DFT results

At the hybrid DFT (HSE06) level, monoclinic NbMoW$_{4}$CN$_{5}$ [Pm, No. 6] shows a calculated band gap of 0.00 eV. At the PBEsol+D3 level, a sheet of SiSbSe3 [R-3] (2 layers) shows a calculated band gap of 0.82 eV. According to DFT (r2SCAN), triclinic Ir$_{3}$Pt$_{2}$Ni [P$\bar{1}$, No. 2] has a calculated band gap of 0.00 eV. At the DFT (r2SCAN) level, tetragonal Mg$_{2}$NiAg(1 1 0) surface [P4/mmm, No. 123] (19.5 Å film) shows a calculated band gap of 0.00 eV. At the DFT (r2SCAN) level, Cu2CdHg3Ga2Se8 [C2] shows a calculated band gap of 0.00 eV. At the HSE06+D3 level, YSiTe3 [P-31m] shows a calculated band gap of 1.52 eV. In experiments on SrSb2O6 (P-31m), the band gap is 5.0 eV (powder, optical). At the hybrid DFT (HSE06) level, monoclinic strontium metaantimonate (SrSb$_{2}$O$_{6}$) [C2/m, No. 12] shows a calculated band gap of 3.64 eV. At the hybrid DFT (HSE06) level, the (0001) surface of Rh7Ni2 [P-31m] (12.8 Å film) shows a calculated band gap of 0.00 eV. At the HISS level, rhombohedral Hf$_{2}$AlN(11$\bar{2}$0) surface [R$\bar{3}$m, No. 166] (9.5 Å film) shows a calculated band gap of 0.00 eV. According to hybrid DFT (HSE06), cubic CaPtPdIn(1 1 0) surface [F$\bar{4}$3m, No. 216] (7.1 Å film) has a calculated band gap of 0.00 eV. At the DFT (LDA) level, orthorhombic Rb$_{2}$Pd$_{3}$S$_{4}$ [Fddd, No. 70] shows a calculated band gap of 1.18 eV. At the hybrid DFT (HSE06) level, tetragonal GdOs$_{2}$Si$_{2}$(1 0 0) surface [I4/mmm, No. 139] (8.3 Å film) shows a calculated band gap of 0.00 eV. According to HISS, a (1 0 0) slab of orthorhombic sodium iron trifluoride (NaFeF$_{3}$) [Pnma, No. 62] (11.3 Å film) has a calculated band gap of 4.57 eV. As measured, bulk Zn2NBr (Pna21) has a band gap of 3.28 eV. According to hybrid DFT (HSE06), orthorhombic Zn$_{2}$NBr(1 0 0) surface [Pna2$_{1}$, No. 33] (9.3 Å film) has a calculated band gap of 2.83 eV. At the HISS level, a (0001) film of V2Ru (about 13 Å thick ({111} on the underlying cubic axes), with Nb for the outermost V) shows a calculated band gap of 0.00 eV. At the hybrid DFT (HSE06) level, tetragonal TiAg$_{2}$Al(1 1 0) surface [P4/mmm, No. 123] (6.3 Å film) shows a calculated band gap of 0.00 eV.